[LDA] Na2MgCd in P6_3/mmc: V/N = 25.7 Å^3/atom
[SevenNet-0 (machine-learned potential)] RbCdF3 in Pm-3m, at the lattice parameters of CsCdF3: min. optical phonon freq. at Γ (imag. as negative) = 46.39 cm-1
[PBE] delta2-MoN: density of states within about 0.2 eV of the Fermi energy = 0.484 states/eV per atom, mean magnitude of the group velocity on the Fermi surface = 6.759 10⁵ m/s
[PBE] LaYRu4Sb4 in C2/m, +1.5% [001] uniaxial strain: longest center-to-vertex distance in the Ru coordination polyhedron = 2.603 Å, mean transverse normal strain = -0.515 %
[PET-MAD-S 1.6 (machine-learned potential)] TlPbI3 in Pm-3m: G_H = 5.58 GPa, VRH-averaged elastic modulus E = 15.10 GPa, elastic tensor component C11 = 42.38 GPa, elastic tensor component C12 = 4.62 GPa, elastic tensor component C44 = 1.66 GPa, isotropic Poisson ratio (VRH) = 0.354
[HSE06@PBE] CdZn2Te3 in P3m1: computed energy band gap = 1.47 eV
[PBE] HfW2TiO8 in Cmmm, +1% [001] uniaxial strain: V/N = 11.7 Å^3/atom
[PBE] TaGe in P6_3/mmc: min. optical phonon freq. at Γ (imag. as negative) = 37.06 cm-1
[PET-OMat-S (machine-learned potential)] rock-salt CsCl in Fm-3m: B_0 = 13 GPa; vs experiment: CsCl (phase not stated): bulk modulus = 18.2 GPa (298 K, adiabatic, from single-crystal elastic constants, ultrasonic)
[PBE] TaNbC2 in Pmmn, at the lattice parameters of TaNbN2: computed energy band gap = 0.00 eV
[PET-OMAD-S (machine-learned potential)] Ba3Al2Si2 in Immm, +3% isotropic strain within the (010) plane: strain-induced change in total energy = 11.57 meV per atom, average of the two in-plane principal stresses (tension taken as positive) = 1.920 GPa
[PBE] HfSnSe2Te2, 2D sheet (remark: doubtful): WF = 5.13 eV
[PET-MAD-S 1.6 (machine-learned potential)] Co2InSb in P2_1, +1.5% [001] uniaxial strain: V/N = 15.4 Å^3/atom
[revPBE] TiPtSi in F-43m, -1.6% isotropic strain within the (001) plane: V/N = 17.2 Å^3/atom
[r2SCAN+D3(BJ)] β-MgCl2 in P-3m1, under biaxial strain of +1.5% in the (0001) plane, other dimensions fixed: min. optical phonon freq. at Γ (imag. as negative) = 160.3 cm-1
[SevenNet-0 (machine-learned potential)] alpha-quartz-type GaAsO4 in P3_121, -1.6% [11-20] uniaxial strain: V/N = 14.5 Å^3/atom; vs experiment: unstrained GaAsO4 (P3121): volume = 13.63 Å³/atom (293 K, diffraction)
[r2SCAN+D4] LuF3 in P-3m1, under 4 GPa: V/N = 12.7 Å^3/atom
[PBEsol] Al4PN3 in P-43m: V/N = 12.6 Å^3/atom
[revPBE] PtO2, 2D sheet: average electron effective mass = 1.70 mₑ
[PBE] Pt2CdZn in P4/mmm: density of states within about 0.2 eV of the Fermi energy = 0.238 states/eV per atom, mean magnitude of the group velocity on the Fermi surface = 10.28 10⁵ m/s
[MACE-MPA-0 (machine-learned potential)] PbSi3C2Ge2 in P3m1: V/N = 16.7 Å^3/atom
[PBEsol] GeSi9 in R3m (remark: doubtful: it includes the strain energy of another functional's geometry): ΔE_f = 0.01 eV per atom
[PBEsol] Y2Sc2AlN5 in Cm: V/N = 12.1 Å^3/atom
[PBEsol] cubic SrTiO3 in Pm-3m, +3% biaxial strain in the (001) plane, other dimensions held: average of the two in-plane principal stresses (tension taken as positive) = 11.31 GPa